LDA run on CuS8Sc5 [F-43m, No. 216], neutral scandium-site vacancy (6-fold site), calculated in a cell of 28 atoms finished: calculated widest gap near the Fermi level = 1.157 eV, calculated gap between filled and empty levels = 0.000 eV
HSE06+D3(BJ) run on B2F8V [C2/m, No. 12] (remark: doubtful) finished: calculated widest gap near the Fermi level = 5.138 eV
LDA run on Sn2TiO4 [P42/mbc] finished: calculated widest gap near the Fermi level = 1.084 eV, calculated gap between filled and empty levels = 1.084 eV; vs expt.: band gap 1.5 eV (powder, surface photovoltage spectroscopy)
PBEsol run on AtBa2FO [C2/m, No. 12], neutral barium-site vacancy (5-fold site), calculated in a cell of 30 atoms finished: calculated widest gap near the Fermi level = 3.020 eV, calculated gap between filled and empty levels = 0.000 eV
PBE0 run on AlN2Sc [P4mm, No. 99], neutral aluminum-site vacancy (site 2 of 3), calculated in a cell of 48 atoms (remark: doubtful: the moment doesn't fit the electron count, so bands are partly filled on this k-mesh) finished: calculated widest gap near the Fermi level = 0.434 eV, calculated gap between filled and empty levels = 0.000 eV, net spin moment of the cell = 2 μB, largest spin moment on one atom = 0.504 μB
HSE06 run on Ca2N3Nb [Cmc21, No. 36], neutral hydrogen interstitial, calculated in a cell of 36 atoms finished: calculated widest gap near the Fermi level = 2.663 eV, calculated gap between filled and empty levels = 0.809 eV, net spin moment of the cell = 1 μB, largest spin moment on one atom = 0.193 μB
HSE06 run on RbKCd2As2 [P4mm], neutral Cd interstitial, 24-atom cell finished: calculated widest gap near the Fermi level = 0.234 eV, calculated gap between filled and empty levels = 0.234 eV
r²SCAN run on beta-O3Te, substitutional beryllium impurity at the tellurium site, 1-in-8 replacement finished: calculated widest gap near the Fermi level = 0.791 eV, calculated gap between filled and empty levels = 0.344 eV; vs expt.: undoped O3Te (VF3-type rhombohedral (phase I, beta-O3Te), R-3c): band gap 3.25 eV (powder)
PBE0 run on HgMnO3 [R-3, No. 148], neutral oxygen-site vacancy, calculated in a cell of 40 atoms finished: calculated widest gap near the Fermi level = 2.015 eV, calculated gap between filled and empty levels = 2.015 eV, net spin moment of the cell = 0.000 μB, largest spin moment on one atom = 2.864 μB
PBEsol run on Ca2FeLaO6 [R-3, No. 148], neutral calcium-site vacancy, calculated in a cell of 40 atoms (remark: not the ground state) finished: calculated widest gap near the Fermi level = 0.670 eV, calculated gap between filled and empty levels = 0.000 eV
HSE06 run on chalcopyrite AgGaSe2 [I-42d] finished: calculated widest gap near the Fermi level = 1.387 eV, calculated gap between filled and empty levels = 1.387 eV; vs expt.: band gap 1.8 eV (chalcopyrite, 298 K)
HSE06 run on As7Ga8P [Cm, No. 8] finished: calculated widest gap near the Fermi level = 1.464 eV, calculated gap between filled and empty levels = 1.464 eV